DFT results

Crystal & Space group & System & measured & Theory & Remark & Result \\
\hline
LuAl$_3$O$_6$ & R3, no. 146 & +2.25% (11$\bar{2}$0) biaxial strain & - & PBE & - & mean atomic volume 10 Å³/atom \\
Cs2SnBr6 & Fm-3m & on the lattice of Cs2SnI6 & - & MACE-MPA-0 (machine-learned potential) & - & arithmetic mean of the Voigt and Reuss shear moduli 1.70 GPa; Hill Young's modulus E$_H$ 4.10 GPa; C11 4.50 GPa; C12 1.24 GPa; C44 1.75 GPa; ν$_H$ 0.205 \\
BaSrHf2O6 & P4/mmm & - & - & PBE & - & mean atomic volume 15 Å³/atom \\
MnFe$_2$Pt & Pmm2, no. 25 & -3% [010] uniaxial strain & - & LDA & - & density of states within about 0.2 eV of the Fermi energy 1.030 states/eV per atom; spin polarisation near the Fermi level -8.53 %; maximum spin magnetic moment on a single atom 3.137 Bohr magnetons \\
WMoS$_3$Se & P3m1, no. 156 & -1.5% (0001) biaxial strain & - & GFN1-xTB (tight binding) & - & energy relative to the unstrained structure 5.229 meV/atom; average in-plane stress (σ$_{xx}$ + σ$_{yy}$)/2 (tensile > 0) -3.224 GPa \\
ordered Ga$_{1.5}$Al$_{0.5}$O$_3$ & Cm, no. 8 & at 3 GPa & Ga1.5Al0.5O3 (alloy, monoclinic beta, C2/m): band gap = 5.15 eV (film, XPS energy loss onset) & PBE0@PBE & - & calculated energy band gap 5.4 eV \\
Zn$_4$SiS$_6$ & Cc, no. 9 & - & - & SevenNet-l3i5 (machine-learned potential) & - & compression modulus 46 GPa \\
Ru2Rh & Cmcm & -0.8% uniaxial strain along [100] & - & r2SCAN & - & density of states within about 0.2 eV of the Fermi energy 0.844 states/eV per atom; energy relative to the unstrained structure 1.382 meV/atom; uniaxial normal stress (compression negative) -3.920 GPa \\
L10 FePt & P4/mmm & +0.8% biaxial strain in the (001) plane & unstrained FePt (P4/mmm): net moment = 1.7 μB/atom & WC & - & net magnetic moment μ 1.6 μB/atom \\
Ba$_2$RuNbO$_6$ & P4/mmm, no. 123 & at 1.5 GPa & - & PBE & - & density of states within about 0.2 eV of the Fermi energy 0.338 states/eV per atom; spin polarisation near the Fermi level 2.74 %; maximum spin magnetic moment on a single atom 0.089 Bohr magnetons \\
Sn2Zn5S6Se & R3m & - & - & PBE & - & calculated energy band gap 0.2 eV \\
PtS2 & P-3m1 & -1.6% biaxial strain in the (0001) plane & - & r²SCAN+D3(BJ)-ATM & doubtful: it relaxed to a cell whose proportions differ from the given one's by over 8% & lowest optical phonon frequency at Γ (imaginary shown as negative) 307.2 cm⁻¹ \\
CuGaO$_2$ & Cmc2$_1$, no. 36 & - & - & rev-vdW-DF2 & doubtful & density of states within about 0.2 eV of the Fermi energy 0.136 states/eV per atom \\
Ni$_4$SbB$_3$O$_{10}$ & Cm, no. 8 & - & - & r2SCAN & - & maximum spin magnetic moment on a single atom 1.700 Bohr magnetons \\
Sc$_3$B$_2$N$_5$ & I4/mmm, no. 139 & - & - & PBEsol & - & density of states within about 0.2 eV of the Fermi energy 0.206 states/eV per atom \\
YSc2Ga2N5 & Imm2 & +1.6% uniaxial strain along [001], other dimensions held & - & LDA & - & directional harmonic mean hole mass ⟨1/m$_h$*⟩⁻¹ 0.441 m₀; energy relative to the unstrained structure 3.182 meV/atom; uniaxial normal stress (compression negative) 5.630 GPa \\
gamma-SnF$_2$ & P4$_1$2$_1$2, no. 92 & - & - & PBEsol & without LO-TO splitting & highest Γ-point phonon frequency 413 cm⁻¹ \\
HfMoAs$_2$O$_2$ & C2/m, no. 12 & - & - & PBEsol & - & heat of formation -1.4 eV/atom \\
tetragonal K$_2$SnBr$_6$ & P4/mnc, no. 128 & +1.2% (001) biaxial strain & - & MACE-MPA-0 (machine-learned potential) & - & mean atomic volume 37 Å³/atom \\
Hf$_3$N$_4$ & I$\bar{4}$3d, no. 220 & - & Hf3N4 (cubic (c-Hf3N4), I-43d): band gap = 1.8 eV & HSE06@PBE & - & calculated direct band gap 3.061 eV \\
ordered Sn$_{0.25}$Ge$_{0.375}$Si$_{0.375}$ & Cm, no. 8 & +1.6% [001] uniaxial strain & - & MACE-MPA-0 (machine-learned potential) & - & energy relative to the unstrained structure 1.331 meV/atom; uniaxial normal stress (compression negative) 1.071 GPa \\
TaSnPt$_2$Te$_8$ & P2/m, no. 10 & (001) biaxial strain, ε$_∥$ = +1.5%, ε$_⊥$ = 0 & - & vdW-DF-cx & - & density of states within about 0.4 eV of the Fermi energy 0.568 states/eV per atom \\
SiO2 & P6222 & - & volume = 13.23 Å³/atom (diffraction) & Tersoff (force field) & - & mean atomic volume 14 Å³/atom \\
Cd$_6$SeS$_2$Te$_3$ & P31m, no. 157 & - & - & PBE+D3(BJ) & - & lowest optical phonon frequency at Γ (imaginary shown as negative) 22.53 cm⁻¹ \\